Computed values

ordered AlAs0.5Sb0.5 (R3m, rhombohedral) was studied in SCAN (remark: doubtful: it includes the strain energy of another functional's geometry), where its enthalpy of formation equals -0.4 eV atom⁻¹.

Hf2Mo3N5 (I4/mmm, tetragonal) was studied in SevenNet-0 (machine-learned potential), where its enthalpy of formation equals -0.8 eV atom⁻¹.

Within PBEsol, In2NP (R3m, rhombohedral) is found to have an enthalpy of formation of 0.1 eV atom⁻¹.

silver orthoborate (Ag3BO3) (R32, rhombohedral) was studied in WC, where its enthalpy of formation equals -0.9 eV atom⁻¹.

Within r²SCAN, Cs2SBrF6 (Fm-3m) is found to have an enthalpy of formation of -2.0 eV atom⁻¹.

Within PBE+rVV10L, As4B3Ga (P3m1, trigonal) (remark: doubtful: it includes the strain energy of another functional's geometry) is found to have an enthalpy of formation of 0.1 eV atom⁻¹.

SnSiO4 (C2) was studied in RPBE (remark: doubtful: it includes the strain energy of another functional's geometry), where its enthalpy of formation equals -1.9 eV atom⁻¹.

Within MACE-MPA-0 (machine-learned potential), HfS4Si4Zr3 (I4mm, tetragonal) is found to have an enthalpy of formation of -1.2 eV atom⁻¹.

B2TaTi (R-3m, rhombohedral) was studied in PBE, where its enthalpy of formation equals -0.5 eV atom⁻¹.

Within PBE, Ni2Ru3 (Immm, orthorhombic) is found to have an enthalpy of formation of 0.1 eV atom⁻¹.

cobalt chloride (CoCl2) (C2/m, monoclinic) was studied in r²SCAN (remark: not the ground state; doubtful: it includes the strain energy of another functional's geometry), where its enthalpy of formation equals -1.0 eV atom⁻¹. Experimentally, CoCl2 (hexagonal, R-3m) has a formation enthalpy of -325.5 kJ/mol (298 K).

AuAg9InSn (P4mm) was studied in PBEsol, where its enthalpy of formation equals 0.0 eV atom⁻¹.

Within LDA, CaCl4Mg (P4/mmm, tetragonal) is found to have an enthalpy of formation of -2.2 eV atom⁻¹.

Within MS2, Si6GeSn5 (P3m1) is found to have an enthalpy of formation of 0.2 eV atom⁻¹.

Within AM05, ordered Ge0.875Si0.125 (Cm, monoclinic) (remark: doubtful: it includes the strain energy of another functional's geometry) is found to have an enthalpy of formation of 0.0 eV atom⁻¹.

Within SCAN, calcium metavanadate (CaV2O6) (C2/m, monoclinic) (remark: doubtful: it includes the strain energy of another functional's geometry) is found to have an enthalpy of formation of -2.8 eV atom⁻¹. In the lab, it shows a formation enthalpy of -2329 kJ/mol (298 K, Kubaschewski's thermochemical tables).